Calculated properties

crystal, symmetry, measured, theory, result
calcium ferrite-type CaAl2O4, Pnma, "CaAl2O4 (krotite, P21/c): density 2.94 g/cm³", HSE06, computed direct band gap 6.75 eV; ρ_calc 4.00 g/cm³; formation energy with respect to competing phases 45 meV per atom
TlSe-type In0.5Ga0.5Se, I4/mcm, -, HSE06, computed direct band gap 0.30 eV
La3CuSnS7, P63, "density 4.922 g/cm³ (hexagonal, calculated from X-ray cell)", r2SCANh, computed direct band gap 2.85 eV; computed Eg^SOC 2.83 eV; ρ_calc 4.83 g/cm³; formation energy with respect to competing phases -43 meV per atom
PaO2Cl, Cmcm, -, HSE06, computed direct band gap 4.41 eV
OH2I3Cl, P21, -, r2SCAN+D4, computed direct band gap 1.55 eV
W2NCl8, P-1, -, r2SCAN+rVV10, computed direct band gap 0.54 eV
CsZnAsS4, I-4, -, r2SCAN+rVV10, computed direct band gap 2.72 eV
NaVCl3, Cmcm, -, PBE, computed direct band gap 1.61 eV
ordered AgTe2I0.5Br0.5, P1, -, HSE06, computed direct band gap 1.87 eV
LuFe2O4, P1, "LuFe2O4 (R-3m): optical gap 0.5 eV (roughly, the onset of charge transfer from Fe²⁺ to Fe³⁺, at an unstated temperature, from optical transmittance, on a single crystal)", r2SCAN+U, computed direct band gap 0.69 eV
K2Li2GeS4, C222, -, HSE06, computed direct band gap 4.00 eV; ρ_calc 2.20 g/cm³; formation energy with respect to competing phases 19 meV per atom
Al3PS3, Pc, -, HSE06, computed direct band gap 2.86 eV